Computed values

Q: What does r²SCAN give for trigonal NbTi₂Si₂C₅ (space group P3m1)?
A: The density of electronic states g(E) within roughly 0.2 eV on either side of the Fermi level is 0.381 states/eV per atom, the Voigt–Reuss–Hill shear modulus is 75.51 GPa, the modulus of elasticity (Hill average) is 199.9 GPa, the elastic constant C11 is 332.0 GPa, the elastic constant C12 is 117.8 GPa and the elastic constant C13 is 121.0 GPa.

Task: estimate the HISS+SOC result for Ti2V4MoWC4 (space group Cm).
Answer: calculated electronic band gap 0.00 eV

Task: estimate the r2SCAN+D3(BJ) result for triclinic C₂₄H₁₂Cl₄N₄O₂S₈ (space group P-1) (at 6 GPa).
Answer: lattice constant a 3.401 Å, lattice constant b 11.19 Å, lattice parameter c 15.21 Å, mass density 2.321 g/cm^3, mean nearest-neighbour (NN) spacing 1.299 Å and smallest first-neighbour distance of sulfur 1.703 Å
In the lab, C24H12Cl4N4O2S8 (P-1) shows a = 3.757, b = 12.243, c = 15.804 Å (293.1 K, X-ray diffraction, on the paper's own axes).

Task: estimate the HSE06 result for orthorhombic MgCd₂Y₃Au₂Ag (space group Ama2).
Answer: density of electronic states g(E) within roughly 0.4 eV on either side of the Fermi level 0.561 states/eV per atom

Task: estimate the LAK result for monoclinic YScC₃N₆ (space group Cm).
Answer: onset energy of strong light absorption (abs. coeff. 10/μm) 3.564 eV, 589 nm reflectivity 16.27 %, refractive index at 589 nm 2.352, 589 nm extinction coefficient 0.000, refractive index at 193 nm 1.868 and 193 nm extinction coefficient 1.048

Q: What does PBEsol give for hexagonal Co₆BGa₂ (space group P-62m)?
A: The magnetic moment is 0.69 μ_B/atom.

Q: What does LDA give for tetragonal Zr₂InGe (space group P4/mmm)?
A: The density of electronic states g(E) within roughly 0.2 eV on either side of the Fermi level is 0.416 states/eV per atom and the mean Fermi speed is 5.528 10⁵ m/s.

Task: estimate the PET-OMat-S (machine-learned potential) result for tetragonal Ga₇N₂P₅ (space group I-4m2).
Answer: Voigt–Reuss–Hill shear modulus 58.69 GPa, modulus of elasticity (Hill average) 144.6 GPa, elastic constant C11 183.9 GPa, elastic constant C12 28.06 GPa, elastic constant C13 61.29 GPa and elastic constant C33 141.2 GPa

Task: estimate the r²SCAN result for monoclinic ZrTa₃C₂ (space group C2/m) (fixed TiTa₃C₂ cell).
Answer: density of electronic states g(E) within roughly 0.4 eV on either side of the Fermi level 0.431 states/eV per atom

Q: What does HISS give for hcp Ar (space group P63/mmc) (at 1 GPa)?
A: The calculated min. direct gap is 11.35 eV and the hole eff. mass (directional harmonic avg.) is 2.531 m₀.
As measured, Ar (fcc, Fm-3m) at ambient pressure has a band gap of 14.19 eV.

Q: What does PBEsol give for trigonal MgBi₂O₆ (space group P-31m)?
A: The bulk modulus is 104 GPa.

Q: What does SevenNet-l3i5 (machine-learned potential) give for Rh5PtAl6 (space group Cmmm)?
A: The E_f is -1.09 eV per atom.

Task: estimate the PBEsol result for MgTiFe4 (space group F-43m) (remark: doubtful; without LO-TO splitting).
Answer: highest optical phonon frequency at Γ 386 cm^-1

Task: estimate the HSE06 result for Sc3Ag3VS8 (space group R-3m) (remark: doubtful).
Answer: E_f -1.28 eV per atom

Q: What does PBEsol give for rhombohedral Lu₂C (space group R-3m) (fixed Y₂C cell)?
A: The bulk modulus is 45 GPa.

Task: estimate the HSE06 result for monoclinic NaBe₂Zn₂P₃ (space group C2/m) (R-3m ordering, 67% unlike pairs).
Answer: 50th-percentile optical transition energy 5.344 eV

Task: estimate the PBEsol result for monoclinic InGaB₂P₄ (space group C2) (C2-ordered).
Answer: V/N 16.5 Å³ per atom

Q: What does r2SCAN+D3(BJ) give for triclinic C₁₈H₁₂N₆NiS₄ (space group P-1) (remark: without LO-TO splitting)?
A: The highest optical phonon frequency at Γ is 3412 cm^-1.

Q: What does HSE06+D3(BJ) give for triclinic C₃₂H₃₄N₂O₂S₂ (space group P-1) (remark: doubtful: the cell isn't fully relaxed; without LO-TO splitting)?
A: The highest optical phonon frequency at Γ is 3238 cm^-1.

Task: estimate the HSE06 result for orthorhombic Ru₅Ir (space group Amm2).
Answer: density of electronic states g(E) within roughly 0.2 eV on either side of the Fermi level 0.594 states/eV per atom

Task: estimate the HLE17 result for MgGa2GeO6 (space group R3).
Answer: average electron effective mass 0.31 m₀

Q: What does PBEsol give for tetragonal Ba₂Co₃Sb₂O₂ (space group I4/mmm) (remark: doubtful)?
A: The maximum local spin moment is 1.711 μB.

Task: estimate the PBEsol result for tetragonal Ba₃V₂O₇ (space group I4/mmm) (spin-polarized, FM) (remark: doubtful).
Answer: V/N 13.3 Å³ per atom

Q: What does HSE06+BSE give for monoclinic Li₅SbO₅ (space group C2/m)?
A: The exciton binding energy (lowest direct state) is 1.143 eV and the refractive index at λ = 589 nm from the Bethe–Salpeter equation is 1.852.

Task: estimate the HSE06 result for cubic Ca₂Ta₂O₇ (space group Fd-3m) ([110] axis strained uniaxially by -0.5%).
Answer: V/N 12.9 Å³ per atom
When unstrained Ca2Ta2O7 (Fd-3m) is measured, the volume is 12.67 Å³/atom (diffraction).

Q: What does WC give for tetragonal ZrScCu (space group P4/nmm) (fixed ZrTiCu cell)?
A: The density of electronic states g(E) within roughly 0.2 eV on either side of the Fermi level is 1.185 states/eV per atom.

Q: What does PBE0 give for cubic TiCoBi (space group F-43m)?
A: The calculated electronic band gap is 1.97 eV.

Task: estimate the optB86b-vdW result for tetragonal Ti₂Mn₂VFeAl₂ (space group P-4m2) (remark: doubtful).
Answer: magnetic moment 0.67 μ_B/atom

Q: What does r2SCAN+D3(BJ) give for trigonal Ta₂Mo₂S₇Te (space group P3m1)?
A: The lattice constant a is 3.291 Å, the lattice parameter c is 24.98 Å, the mass density is 6.420 g/cm^3, the mean nearest-neighbour (NN) spacing is 2.463 Å, the smallest first-neighbour distance of molybdenum is 2.405 Å and the longest center-to-vertex distance in the Mo coordination polyhedron is 2.702 Å.

Q: What does HSE06 give for tetragonal V₂RhCo (space group P4/mmm) (remark: without LO-TO splitting)?
A: The highest optical phonon frequency at Γ is 313 cm^-1.

Q: What does PBEsol give for rhombohedral Ge₇S₂SeTe₄ (space group R3m) (under biaxial strain of +1.6% in the (0001) plane)?
A: The calculated min. direct gap is 0.369 eV.

Q: What does MACE-MPA-0 (machine-learned potential) give for hexagonal Nb₄ZrC₃ (space group P6₃/mmc)?
A: The Voigt–Reuss–Hill shear modulus is 62.76 GPa, the modulus of elasticity (Hill average) is 172.1 GPa, the elastic constant C11 is 373.4 GPa, the elastic constant C12 is 188.1 GPa, the elastic constant C13 is 138.0 GPa and the elastic constant C33 is 336.6 GPa.